Simulation summary

DFT-r2SCAN gives the (110) surface of Sr2HfSiO6 in Fm-3m (5.5 Å film) an ionization potential of 4.86 eV.

DFT-PBEsol gives the CaBe₂As₂ (11-20) surface in P-3m1, trigonal (film thickness 7.7 Å) an ionization potential of 4.13 eV.

PBE+U gives a (100)-oriented surface of YVO₄ (yttrium orthovanadate) in I4₁/amd, tetragonal (film thickness 10.7 Å) an ionization potential of 7.26 eV.

DFT-r2SCAN predicts that an atomically thin sheet of Sb₂Se₃ (antimony selenide) in Pnma, orthorhombic (1-layer slab) has an ionization potential of 5.33 eV. Experimentally, Sb2Se3 (orthorhombic, Pbnm setting, Pnma) has an ionisation energy of 5.13 eV ((100) face, XPS valence band edge and secondary electron cut-off).

r²SCAN+D3(BJ) predicts that a (001)-oriented surface of stishovite (silica) in P4₂/mnm, tetragonal (film thickness 5.3 Å) has an ionization potential of 8.28 eV. Experiment gives SiO2 (amorphous) an ionisation energy of 9.4 eV.

r²SCAN+D3(BJ)-ATM gives an atomically thin sheet of Bi₃SbTe₆ in Cm, monoclinic (1-layer slab) an ionization potential of 5.39 eV.

DFT-PBEsol predicts that an atomically thin sheet of alpha-platinum dioxide in P-3m1, trigonal (1-layer slab) has an ionization potential of 6.97 eV.

PBE0@PBE predicts that the Rb₂LiRhCl₆ (10-10) surface in P-3m1, trigonal (film thickness 11.9 Å) has an ionization potential of 6.80 eV.

DFT-PBE predicts that a (110)-oriented surface of ZnTe (zinc telluride) (film thickness 8.7 Å) has an ionization potential of 5.23 eV. When the (110) surface of ZnTe (F-43m) is measured, the ionisation energy is 5.76 eV ((110) face).

r²SCAN+rVV10 predicts that an atomically thin sheet of SnPtSSe₃ in Pm, monoclinic (4-layer stack) (remark: doubtful) has an ionization potential of 5.04 eV.

DFT-PBEsol gives the (001) surface of HfTiO4 in P21 (15.2 Å film) an ionization potential of 4.19 eV.

DFT-PBEsol gives the wurtzite aluminum phosphide (11-20) surface in P6₃mc, hexagonal (film thickness 13.5 Å) an ionization potential of 5.74 eV.